DFT-HSE06 predicts that the (001) surface of TiNbAu in P4/nmm, no. 129 (9.2 Å thick layer) has a density of states within about 0.2 eV of the Fermi level of 0.991 states/eV per atom. DFT-HSE06 predicts that the (110) surface of Cu<sub>2</sub>SnSSe<sub>2</sub> in Cmc2<sub>1</sub>, no. 36 (17.6 Å thick layer) (remark: doubtful: it includes the strain energy of another functional's geometry) has a surface energy of 0.35 J/m². r2SCAN+SOC gives a Sn dopant on a Ga site in BaRh<sub>2</sub>GaAs in I4mm, no. 107 (1 out of 5) a substitution energy of 0.47 eV. PET-OMat-S (machine-learned potential) predicts that a Bi dopant on a Te site (site 1 of 3) in Ag<sub>2</sub>SnTe<sub>3</sub> in Fdd2, no. 43 (1 out of 12) has a substitution energy of 0.61 eV. DFT-HSE06 predicts that the (11-20) surface of Ge<sub>6</sub>SiC in R3m, no. 160 (3.8 Å thick layer) has a calculated band gap of 1.01 eV. DFT-r2SCAN predicts that a Mo dopant on a vanadium site in VInF<sub>3</sub> in Pm-3m, no. 221 (1 out of 6) (remark: doubtful) has a largest spin moment on one atom of 2.415 μB. r2SCAN+rVV10 predicts that a neutral O vacancy (site 2 of 4) in KSrNb2O6F in Immm (44-atom cell) (remark: doubtful: the moment doesn't fit the electron count, so bands are partly filled on this k-mesh) has a net spin moment of the cell of 1.778 μB and a largest spin moment on one atom of 0.168 μB. vdW-DF-C09 predicts that the (11-20) surface of VWAl in P3m1, no. 156 (4.3 Å thick layer) has a density of states within about 0.2 eV of the Fermi level of 0.924 states/eV per atom. DFT-r2SCAN predicts that a Be dopant on a Sn site in NaCl-type SnSe (1 out of 27) has a mean distance from the doped site to its 6 nearest neighbours of 2.826 Å. DFT-HSE06 predicts that ordered ZnS<sub>0.5</sub>Se<sub>0.5</sub> in Pmm2, no. 25 has a calculated widest gap near the Fermi level of 2.772 eV and a calculated gap between filled and empty levels of 2.772 eV. BLYP gives an Au dopant on a Cu site in CuI<sub>2</sub>O<sub>6</sub> in P2<sub>1</sub>, no. 4 (1 out of 4) a net spin moment of the cell of 2 μB and a largest spin moment on one atom of 0.563 μB. r2SCAN+D3(BJ) predicts that a sheet of Te2As2S in R-3m (1 layer) has a hole mass (harmonic mean over directions) of 0.378 m_e. r2SCAN+SOC gives the (100) surface of In<sub>4</sub>SbTe<sub>3</sub> in I4/mmm, no. 139 (15.3 Å thick layer) (remark: doubtful: it includes the strain energy of another functional's geometry) a surface energy of 0.26 J/m². PET-OMat-S (machine-learned potential) predicts that a Ga dopant on an Au site in Ni<sub>3</sub>AuC in Pm-3m, no. 221 (1 out of 8) has a substitution energy of -1.27 eV. HISS gives the (11-20) surface of RbSbTe2 in R3m (6.7 Å film) an ionization potential of 4.58 eV. DFT-PBEsol predicts that Li substituting for Ga in Ca2Cu3Ga2 in C2/m (1 in 8) has a substitution energy of 1.00 eV. DFT-r2SCAN gives a Zr dopant on a Ti site (site 2 of 3) in ordered Hf<sub>0.25</sub>Ti<sub>0.75</sub>N in C2/m, no. 12 (1 out of 18) a lattice constant a of 10.16 Å, a lattice constant b of 3.071 Å, a lattice constant c of 10.62 Å, a mean distance from the doped site to its 6 nearest neighbours of 2.213 Å and a change in volume per atom of 1.163 %. DFT (LDA) gives a Rh dopant on a Pt site in TiPtSe<sub>3</sub>Te in P3m1, no. 156 (1 out of 4) a density of states within about 0.4 eV of the Fermi level of 0.512 states/eV per atom. DFT-HSE06 predicts that a W dopant on a Ca site in CaCuO<sub>2</sub> in P4/mmm, no. 123 (1 out of 8) has a density of states within about 0.4 eV of the Fermi level of 0.209 states/eV per atom. DFT-HSE06 gives the (110) surface of ordered Ba<sub>0.5</sub>Sr<sub>0.5</sub> in Fd-3m, no. 227 (10.1 Å thick layer) a work function of 2.40 eV. DFT-r2SCAN gives a neutral Fe antisite on the Cr site in Fe<sub>2</sub>CrCSn in P4/mmm, no. 123 (30-site supercell) a mean outward shift of the defect site's first shell of neighbours of -0.076 Å and a largest shift of a host atom of 0.076 Å. DFT-r2SCAN gives the (100) surface of FePt<sub>2</sub>Ga in I4/mmm, no. 139 (5.8 Å thick layer) a density of states within about 0.2 eV of the Fermi level of 0.570 states/eV per atom. r2SCAN-L predicts that ordered CuAlTe<sub>0.25</sub>Se<sub>0.75</sub>S in P1, no. 1 (remark: doubtful: it includes the strain energy of another functional's geometry) has an energy of mixing from CuAlSeS and CuAlTeS in the P-4 structure of 4.175 meV/atom. PBE0 gives 3R-AgAlO<sub>2</sub> a calculated widest gap near the Fermi level of 3.583 eV and a calculated gap between filled and empty levels of 3.583 eV. As measured, it has an optical gap of 3.6 eV (powder, diffuse reflectance).